Calculated properties

| compound | space group | case | measured | functional | remark | result |
|---|---|---|---|---|---|---|
| fcc Co | - | - | Co (cubic close-packed (fcc), nanocrystalline, Fm-3m): ordered moment = 1.8 μB (film, 21.6 nm, for Co, 300 K, SQUID magnetometry) | PW91 | - | density of states within about 0.2 eV of the Fermi level 1.128 states/eV per atom; mean Fermi velocity 3.788 10⁵ m/s; spin polarisation near the Fermi level -73.33 %; largest spin moment on one atom 1.656 μB |
| rock-salt ScN (001) surface | Fm-3m | slab thickness = 11.2 Å | - | DFT-PBE | - | density of states within about 0.2 eV of the Fermi level 0.015 states/eV per atom |
| TaMoN2 | P-3m1 | (10-10) surface, 9.9 Å film | - | DFT-PBEsol | - | density of states within about 0.2 eV of the Fermi level 0.407 states/eV per atom |
| Cu3Au-type MnNi₃ (111) surface | - | slab thickness = 4.0 Å | - | DFT-PBEsol | - | density of states within about 0.2 eV of the Fermi level 1.248 states/eV per atom; spin polarisation near the Fermi level -39.88 %; largest spin moment on one atom 3.447 μB |
| hexagonal NbS₂ | P6₃/mmc | 2D sheet, 3 ML | - | DFT (r2SCAN) | - | density of states within about 0.2 eV of the Fermi level 0.821 states/eV per atom |
| hcp Cu (0001) surface | - | slab thickness = 6.2 Å | - | revPBE | doubtful | density of states within about 0.2 eV of the Fermi level 0.362 states/eV per atom |
| monoclinic CoNiAl₂ (100) surface | P2₁ | slab thickness = 13.8 Å | - | DFT-PBE | - | density of states within about 0.2 eV of the Fermi level 0.691 states/eV per atom |
| tetragonal Cu₃SbSe₄ (100) surface | I-42m | slab thickness = 11.3 Å | - | WC | doubtful: the cell's symmetry or starting geometry may have kept it from a lower structure | density of states within about 0.2 eV of the Fermi level 0.527 states/eV per atom |
| orthorhombic ZrTiSi₂ | Pmc2₁ | - | - | DFT-PBE | - | density of states within about 0.2 eV of the Fermi level 0.287 states/eV per atom |
| tetragonal PtCu₂ (001) surface | I4/mmm | slab thickness = 4.9 Å | - | DFT (LDA) | - | density of states within about 0.2 eV of the Fermi level 0.490 states/eV per atom |
| monoclinic TaReSi₄ (100) surface | C2/m | slab thickness = 11.9 Å | - | DFT-PBE | - | density of states within about 0.2 eV of the Fermi level 0.436 states/eV per atom |
| IrPtGe2 | Pmn21 | - | - | DFT (r2SCAN) | - | density of states within about 0.2 eV of the Fermi level 0.138 states/eV per atom |
| cubic Te (001) surface | Pm-3m | slab thickness = 16.0 Å | - | DFT-PBE | - | density of states within about 0.2 eV of the Fermi level 0.633 states/eV per atom |
| marcasite-type CuSe₂ (010) surface | - | slab thickness = 15.3 Å | - | DFT-PBE | - | density of states within about 0.2 eV of the Fermi level 0.524 states/eV per atom |
| trigonal SiTe₂ | P-3m1 | 2D sheet, layer number N = 1 | - | DFT (LDA) | - | density of states within about 0.2 eV of the Fermi level 0.448 states/eV per atom |
| monoclinic Ta₂WMo₂ | Cm | - | - | RPBE | - | density of states within about 0.2 eV of the Fermi level 0.544 states/eV per atom |
| orthorhombic FeCoB (110) surface | Fmmm | slab thickness = 7.1 Å | - | DFT-PBEsol | doubtful | density of states within about 0.2 eV of the Fermi level 0.765 states/eV per atom |
| monoclinic PdPtTe₂ (010) surface | P2₁/m | slab thickness = 4.0 Å | - | DFT-PBEsol | - | density of states within about 0.2 eV of the Fermi level 0.334 states/eV per atom |
| NiSi2 | Fm-3m | (111) surface, 12.6 Å film | - | DFT-PBE | - | density of states within about 0.2 eV of the Fermi level 0.329 states/eV per atom |
| cubic YB₆ | Pm-3m | - | - | optB88-vdW | - | density of states within about 0.2 eV of the Fermi level 0.123 states/eV per atom |
| Nb2AsP | Imm2 | (010) surface, 8.5 Å film | - | WC | - | density of states within about 0.2 eV of the Fermi level 0.711 states/eV per atom |
| hexagonal MoN (10-10) surface | P6₃/mmc | slab thickness = 12.3 Å | - | DFT-PBEsol | - | density of states within about 0.2 eV of the Fermi level 0.521 states/eV per atom |
| TaW2Ge2Si4 | Cm | - | - | DFT (r2SCAN) | - | density of states within about 0.2 eV of the Fermi level 0.266 states/eV per atom |
| MoSn2S6 | C2/m | sheet, 1 layer | - | r²SCAN+rVV10 | - | density of states within about 0.2 eV of the Fermi level 0.232 states/eV per atom; spin polarisation near the Fermi level 33.91 %; largest spin moment on one atom 1.423 μB |